Crystal & Space group & System & measured & Method & Remark & Result \\
\hline
Cs2AgNbSe4 & Fddd & - & - & DD-r2SCANH+SOC & - & computed band gap E$_{g}$ 3.29 eV \\
NbRu$_{2}$Al & #225 & under biaxial strain of +1.5% in the (001) plane, other dimensions fixed & - & hybrid DFT (HSE06) & without LO-TO splitting & highest phonon wavenumber at q = 0 (without LO–TO splitting) 302 cm-1 \\
BeCd$_{2}$Zn$_{2}$Te$_{5}$ & #160 & in the BeHg$_{2}$Zn$_{2}$Te$_{5}$ lattice & - & PET-OMat-S (machine-learned potential) & - & lowest zone-centre optic mode frequency (negative when imaginary) 24.99 cm-1 \\
gamma-Si3N4 & Fd-3m & - & formation enthalpy -776 kJ/mol (powder, oxide melt drop solution calorimetry) & hybrid DFT (HSE06) & doubtful: it includes the strain energy of another functional's geometry & ΔE$_{f}$ -1.10 eV/atom \\
CdHg$_{4}$STe$_{4}$ & #44 & - & - & DFT-PBEsol & - & V/N 32.4 Å³ per atom \\
Co4Ga3Ge & P4/mmm & +1% uniaxial strain along [110], other dimensions held & - & hybrid DFT (HSE06) & doubtful & strain energy per atom 0.999 meV per atom; uniaxial stress σ (positive in tension) 2.302 GPa \\
Sr6Cu2AuBi3 & Immm & - & - & PET-MAD-S 1.6 (machine-learned potential) & - & V/N 31.7 Å³ per atom \\
Zr$_{3}$NiO & #63 & (001) biaxial strain, ε = -1% & - & DFT (r2SCAN) & - & lowest zone-centre optic mode frequency (negative when imaginary) 90.16 cm-1 \\
AgInSn & P63mc & - & - & r2SCAN+rVV10 & - & ΔE$_{f}$ 0.06 eV/atom \\
Li6TeO6 & R-3 & - & - & DFT (r2SCAN) & - & computed band gap E$_{g}$ 4.32 eV \\
Ga2BAlN3Sb & Pm & on the lattice of Ga2BAlN3As & - & LAK & - & computed band gap E$_{g}$ 0.00 eV \\
Ba$_{2}$AlSi$_{3}$ & #44 & - & - & PBEsol+SOC & doubtful: it includes the strain energy of another functional's geometry & ΔE$_{f}$ -0.36 eV/atom \\
CdBe3S3Se & Pmm2 & +3% uniaxial strain along [100] & - & DFT (r2SCAN) & - & computed E$_{g}$^dir 3.008 eV \\
CaLa2Zn & P4/mmm & +1.6% biaxial strain in the (100) plane & - & MS-PBEl & - & V/N 34.6 Å³ per atom \\
BaMg$_{2}$Bi$_{2}$O$_{8}$ & #148 & - & - & DFT-PBEsol & - & bulk modulus 52 GPa \\
InAl2BP4 & R3m & - & - & hybrid DFT (HSE06) & - & computed E$_{g}$^dir 0.865 eV \\
RbLiBr2 & Immm & at 1.5 GPa & - & DFT (r2SCAN) & - & static dielectric constant κ 5.7 \\
HgZn$_{3}$S$_{3}$Te & #160 & uniaxial strain ε = +1.6% along [1$\bar{1}$00] & - & hybrid DFT (HSE06) & - & strain energy per atom 1.351 meV per atom; uniaxial stress σ (positive in tension) 1.150 GPa \\
α-V$_{2}$O$_{5}$ & #59 & - & volume 12.91 Å³/atom (diffraction) & MACE-MPA-0+D3(BJ) (machine-learned potential) & - & V/N 13.1 Å³ per atom \\
LiFeO$_{6}$Cl & #149 & - & - & DFT-PBEsol & - & net spin moment 0.22 μB per atom \\
ε1-Cu$_{3}$Ge & #59 & (010) biaxial strain, ε = +3% & - & DFT-PBEsol & - & lowest zone-centre optic mode frequency (negative when imaginary) 89.88 cm-1 \\
rock-salt ZrN & - & (111) biaxial strain, ε = -0.8% & - & hybrid DFT (HSE06) & - & lowest zone-centre optic mode frequency (negative when imaginary) 512.5 cm-1 \\
NbWIr$_{2}$ & #47 & - & - & OFR2 & - & V/N 15.2 Å³ per atom \\
MnCoAl & #129 & - & - & DFT (r2SCAN) & - & net spin moment 0.63 μB per atom \\
Cu$_{2}$SnS$_{3}$ & #44 & (001) biaxial strain, ε = -1% & - & r2SCAN-L & - & average DOS within approximately ±0.2 eV of the Fermi level 0.051 states/eV per atom \\
CaCdO2 & P4/mmm & - & - & vdW-DF-cx & - & V/N 13.3 Å³ per atom \\
ZrNbSi$_{2}$O$_{7}$ & #5 & in the ZrVSi$_{2}$O$_{7}$ lattice & - & DFT (LDA) & doubtful: a missing or small moment may come from starting with too little spin, or none & average DOS within approximately ±0.4 eV of the Fermi level 0.406 states/eV per atom \\
Fr2AgBiBr2Cl4 & I4/mmm & - & - & DFT-PBEsol & - & S-wave velocity of the polycrystalline material 1.336 km s⁻¹; θ$_{D}$ from the mean sound velocity 140.4 K \\
ZrCuAl & P63/mmc & - & - & DFT (r2SCAN) & - & ΔE$_{f}$ -0.41 eV/atom \\
BaIrSiO$_{6}$ & #149 & - & - & DFT-PBEsol & - & average DOS within approximately ±0.2 eV of the Fermi level 0.618 states/eV per atom; spin polarization near the Fermi level 28.64 %; maximum spin magnetic moment on a single atom 0.570 μ_B \\
elpasolite Cs$_{2}$NaInCl$_{6}$ & - & - & a = 10.53 Å (cubic double perovskite, 300 K, powder X-ray diffraction refinement) & DFT (r2SCAN) & - & lattice constant a 10.57 Å; ρ$_{calc}$ 3.463 g cm⁻³; average nearest-neighbor distance 2.794 Å; mean interatomic distance between chlorine and its 2 nearest neighbouring atoms 2.643 Å \\
Rh$_{3}$AuAl$_{4}$ & #123 & - & - & r2SCAN+SOC & - & V/N 13.9 Å³ per atom \\